Simulation summary

LDA gives orthorhombic Ag2 Cs2 S4 Ti1 [C222, orthorhombic] (remark: without LO-TO splitting) a highest phonon wavenumber at q = 0 (without LO–TO splitting) of 420 1/cm.
r2SCAN predicts that tetragonal Fe2 Mn1 N1 Zn1 [P4/mmm, tetragonal] ((110)-plane biaxial strain: -1%) (remark: without LO-TO splitting) has a highest phonon wavenumber at q = 0 (without LO–TO splitting) of 727 1/cm.
r2SCAN predicts that cubic As1 Ba2 [Fm-3m, cubic] (remark: without LO-TO splitting) has a highest phonon wavenumber at q = 0 (without LO–TO splitting) of 125 1/cm.
r2SCAN predicts that cubic Ag1 Ca1 Mg1 Y1 [F-43m, cubic] (under uniaxial strain of +1.2% in the [110] direction) (remark: without LO-TO splitting) has a highest phonon wavenumber at q = 0 (without LO–TO splitting) of 228 1/cm.
r2SCAN gives Ba2BeN2 [I4/mmm] (-1.5% uniaxial strain along [100]) (remark: without LO-TO splitting) a highest phonon wavenumber at q = 0 (without LO–TO splitting) of 1197 1/cm.
LDA gives tetragonal Na2 P1 Se4 Tl1 [I-42m, tetragonal] (remark: without LO-TO splitting) a highest phonon wavenumber at q = 0 (without LO–TO splitting) of 414 1/cm.
HSE12 gives orthorhombic In1 Pt2 Zn1 [Pmm2, orthorhombic] (remark: without LO-TO splitting) a highest phonon wavenumber at q = 0 (without LO–TO splitting) of 191 1/cm.
HSE06 gives trigonal B1 In2 P2 Sb1 [P3m1, trigonal] (remark: without LO-TO splitting) a highest phonon wavenumber at q = 0 (without LO–TO splitting) of 575 1/cm.
HSE06 predicts that tetragonal C1 Ge4 Sn1 [I-4m2, tetragonal] (under 3 GPa) (remark: without LO-TO splitting) has a highest phonon wavenumber at q = 0 (without LO–TO splitting) of 533 1/cm.
PBEsol predicts that t-HfO2 (under biaxial strain of +2.4% in the (100) plane, other dimensions fixed) (remark: without LO-TO splitting) has a highest phonon wavenumber at q = 0 (without LO–TO splitting) of 639 1/cm. Experiment gives unstrained HfO2 (P21/c) a highest zone-centre phonon of 773 cm⁻¹ (Raman scattering).
PBEsol predicts that cubic Mo1 Sc1 V4 [F-43m, cubic] (using the ScMoCr4 cell parameters) (remark: without LO-TO splitting) has a highest phonon wavenumber at q = 0 (without LO–TO splitting) of 403 1/cm.
r2SCAN predicts that hexagonal Ir2 Si1 [P-62m, hexagonal] (remark: without LO-TO splitting) has a highest phonon wavenumber at q = 0 (without LO–TO splitting) of 449 1/cm.
r²SCAN+D3(BJ) gives trigonal Ga1 In5 S3 Se3 [P3m1, trigonal] ((0001)-plane biaxial strain: +1.5%) (remark: without LO-TO splitting) a highest phonon wavenumber at q = 0 (without LO–TO splitting) of 278 1/cm.
r²SCAN+D3(BJ) gives trigonal Mo2 Se6 Ti1 [P3m1, trigonal] ((0001)-plane biaxial strain: -0.5%) (remark: without LO-TO splitting) a highest phonon wavenumber at q = 0 (without LO–TO splitting) of 351 1/cm.
r2SCAN predicts that tetragonal Al1 Au1 Ca1 Si2 [I-4m2, tetragonal] (remark: without LO-TO splitting) has a highest phonon wavenumber at q = 0 (without LO–TO splitting) of 464 1/cm.
PBEsol predicts that D03 Fe3Ge (remark: without LO-TO splitting) has a highest phonon wavenumber at q = 0 (without LO–TO splitting) of 268 1/cm.
r2SCAN predicts that orthorhombic Ga2 In1 Sb3 [C222, orthorhombic] (remark: without LO-TO splitting) has a highest phonon wavenumber at q = 0 (without LO–TO splitting) of 212 1/cm.
r2SCAN predicts that triclinic Ba3 Cl2 N4 Sr1 [P1, triclinic] (remark: without LO-TO splitting) has a highest phonon wavenumber at q = 0 (without LO–TO splitting) of 1286 1/cm.
HSE06 gives cubic Cu4 Pd1 Zr1 [F-43m, cubic] (remark: without LO-TO splitting) a highest phonon wavenumber at q = 0 (without LO–TO splitting) of 330 1/cm.
r2SCAN gives tetragonal Ca1 Li2 Zn2 [I4/mmm, tetragonal] (remark: without LO-TO splitting) a highest phonon wavenumber at q = 0 (without LO–TO splitting) of 369 1/cm.
r2SCAN predicts that orthorhombic Cu5 Pd3 [Cmmm, orthorhombic] (+2.4% strain along [001], no Poisson relaxation) (remark: without LO-TO splitting) has a highest phonon wavenumber at q = 0 (without LO–TO splitting) of 231 1/cm.
r2SCAN gives Ti2Au3 [P4/nmm] (remark: without LO-TO splitting) a highest phonon wavenumber at q = 0 (without LO–TO splitting) of 288 1/cm.
r2SCAN gives rhombohedral F6 Hg1 Pd1 [R-3, rhombohedral] (using the NiHgF6 cell parameters) (remark: without LO-TO splitting) a highest phonon wavenumber at q = 0 (without LO–TO splitting) of 598 1/cm.
r2SCAN gives rhombohedral Cd2 Hg3 Te5 [R3m, rhombohedral] (under biaxial strain of -3% in the (0001) plane, other dimensions fixed) (remark: without LO-TO splitting) a highest phonon wavenumber at q = 0 (without LO–TO splitting) of 166 1/cm.
HSE06 gives Sn6S5Se [P-3m1] (on the lattice of Pb6S5Se) (remark: without LO-TO splitting) a highest phonon wavenumber at q = 0 (without LO–TO splitting) of 213 1/cm.
r2SCAN predicts that cubic Laves phase YbCo2 ((001)-plane biaxial strain: +3%) (remark: without LO-TO splitting) has a highest phonon wavenumber at q = 0 (without LO–TO splitting) of 256 1/cm.
HSE06 predicts that trigonal As4 Ca3 Cu2 Mg2 [P-3m1, trigonal] (remark: without LO-TO splitting) has a highest phonon wavenumber at q = 0 (without LO–TO splitting) of 299 1/cm.
MACE-MPA-0 (machine-learned potential) gives rock-salt CdS (under biaxial strain of +1% in the (110) plane, other dimensions fixed) (remark: without LO-TO splitting) a highest phonon wavenumber at q = 0 (without LO–TO splitting) of 114 1/cm. In the lab, CdS (F-43m) shows a highest zone-centre phonon of 246 cm⁻¹ (film, 4.1 nm, 100 K, in situ resonant Raman).
r²SCAN+D3(BJ) predicts that Sr2SnI6 [C2/m] (+3% biaxial strain in the (001) plane, other dimensions held) (remark: without LO-TO splitting) has a highest phonon wavenumber at q = 0 (without LO–TO splitting) of 139 1/cm.
PET-OMAD-S (machine-learned potential) gives tetragonal Al2 As1 In2 P3 [P-4m2, tetragonal] (using the In2Ga2P3As cell parameters) (remark: without LO-TO splitting) a highest phonon wavenumber at q = 0 (without LO–TO splitting) of 415 1/cm.
r²SCAN+rVV10 gives trigonal S2 Se5 Te1 Zr4 [P3m1, trigonal] (using the Sn4S2Se5Te cell parameters) (remark: without LO-TO splitting) a highest phonon wavenumber at q = 0 (without LO–TO splitting) of 305 1/cm.
LDA predicts that tetragonal Ba2 F2 Se1 [I4/mmm, tetragonal] (remark: without LO-TO splitting) has a highest phonon wavenumber at q = 0 (without LO–TO splitting) of 286 1/cm.